Formula & Space group & System & Theory & Remark & Result & measured \\
\hline
BaCaSn & Pnma & - & G0W0 with spin-orbit coupling & - & theoretical band gap 0.69 eV & - \\
NTi$_{3}$Zn$_{2}$(2 2 1) & P4$_{1}$32 & - & RPBE & - & adsorption energy of whole N2 in RPBE -2.28 eV & - \\
AlGaMn & P4/nmm & - & r2SCAN & - & energy of formation -0.18 eV per atom & - \\
N$_{3}$Ti$_{2}$V$_{2}$Zn & P6$_{3}$/mmc & - & r2SCAN & - & volume 10.7 Å³ per atom & - \\
Hf$_{4}$N$_{5}$Na(3 1 0) & I4/m & - & r2SCAN & - & work function 1.89 eV & - \\
Ba(ClO3)2 & Fdd2 & - & HSE06 & - & energy of formation -0.76 eV per atom & Ba(ClO3)2 (phase not stated): formation enthalpy -181.7 kcal/mol, or -0.8755 eV/atom (298 K) \\
Cl$_{2}$O$_{8}$Pr$_{2}$Ti$_{3}$ & Pbcn & - & HSE06 & 4f levels left out & theoretical least direct gap 4.71 eV; theoretical band gap with spin-orbit coupling 4.70 eV & - \\
InZr4S8 & R-3m & - & r2SCAN & - & shear modulus 20 GPa; Young's modulus 46 GPa & - \\
K2NiF4-type Ba$_{2}$S$_{4}$Zr & - & neutral sulfur vacancy, S-rich & r2SCAN+rVV10 & - & defect formation energy 1.52 eV & - \\
rhombohedral SbSiTe3 & R-3, rhombohedral & - & HSE06 & - & theoretical least direct gap 0.71 eV & band gap 0.6 eV (powder, optical absorption edge) \\
GeO$_{18}$W$_{6}$ & Amm2 & - & r2SCAN & - & density 6.65 g/cm³; energy above competing phases 50 meV/atom; cohesive energy 6.30 eV/atom; states at Fermi level 0.18 per eV per atom & - \\
GeO$_{6}$SrTe & P312 & neutral oxygen vacancy & HSE06 & - & change of the net moment by a vacancy 0.00 μB & - \\
Cu$_{2}$GeSe$_{2}$Te$_{2}$Zn & C2 & - & the study of doping limits (r2SCAN+rVV10, against HSE06's band edges) & - & n-type doping limit below the conduction-band bottom 0.48 eV; p-type doping limit above the valence-band top -0.13 eV & - \\
Zr5SnSb3 & P63/mcm & - & r2SCAN & - & volume 22.1 Å³ per atom & - \\
MnFeCo6 & Amm2 & interstitial O & r2SCAN & - & binding energy of one added O atom 0.49 eV; volume that one added O atom takes up 9.9 Å³; change of the cell's net moment with one O atom added 0.21 μB & - \\
B19 VPt & Pmma & (001) surface & r2SCAN & - & surface energy 2.12 J/m² & - \\
As$_{16}$Hg$_{7}$Ru & P1 & - & HSE06 & - & theoretical least direct gap 0.25 eV & - \\
AlGeO$_{3}$ & P-31m & neutral oxygen vacancy & HSE06 & - & change of the net moment by a vacancy 0.00 μB & - \\
PtSbSi & Pbca & - & r2SCAN+rVV10 & - & bulk modulus 140 GPa & - \\
Mg3BN3 & P4/mmm & - & HSE06 with spin-orbit coupling & - & theoretical band gap 1.26 eV & - \\
As$_{16}$HfHg$_{7}$ & P1 & - & r2SCAN+rVV10 & - & net moment 0.00 μB per atom & - \\
Cu16Fe7ScSn8Se32 & I-42m & - & r2SCAN & - & density 5.51 g/cm³; energy above competing phases 45 meV/atom; cohesive energy 3.62 eV/atom; states at Fermi level 0.10 per eV per atom & - \\
inverse trirutile Cr$_{2}$O$_{6}$Te(1 1 0) & - & - & r2SCAN+rVV10 & - & semilocal electron affinity 4.80 eV; semilocal ionisation energy 6.53 eV & - \\
wolframite-type ScNbO4 & P2/c & gap: G0W0, wavelength: 589, thickness: 500 & r2SCAN with independent particles and G0W0's gap, at 589 nm & - & refractive index at 589 nm, if that lies below the direct gap 2.17; birefringence at 589 nm, if that lies below the direct gap 0.111 & - \\
Au$_{2}$CaSi & Cmcm & - & r2SCAN & - & net moment 0.00 μB per atom & - \\
Sr16Mn8O29 & P1 & - & a learned potential, on slabs that it relaxed and DFT didn't & - & mean surface energy of the equilibrium shape, from slabs that a learned potential relaxed and DFT didn't 1.00 J/m²; share of the equilibrium shape on its main form of face, from slabs that a learned potential relaxed and DFT didn't 40 %; flatness of the equilibrium shape, from slabs that a learned potential relaxed and DFT didn't 1.3; elongation of the equilibrium shape, from slabs that a learned potential relaxed and DFT didn't 1.04; sphericity of the equilibrium shape, from slabs that a learned potential relaxed and DFT didn't 0.85 & - \\
double perovskite strontium zinc tungstate(1 1 -3) & P2$_{1}$/c & - & r2SCAN & - & surface energy 1.09 J/m² & - \\
TaMn3 & P3m1 & - & r2SCAN+rVV10 & - & density 10.42 g/cm³; energy above competing phases 17 meV/atom; cohesive energy 4.74 eV/atom; states at Fermi level 0.63 per eV per atom & - \\
Sc2CuSe & Cmcm & neutral Cu vacancy, Cu-rich & r2SCAN & - & defect formation energy 1.32 eV & - \\
Ba$_{3}$O$_{9}$Sb$_{2}$Sr(0 0 1) & P-1 & - & r2SCAN & - & ionization potential 3.74 eV & - \\
Ca8NbMo15O32 & C2/m & - & r2SCAN+U & - & volume 13.7 Å³ per atom & - \\
Hg$_{8}$O$_{16}$VZn$_{7}$ & C2/m & - & r2SCANh & - & theoretical band gap 0.00 eV & - \\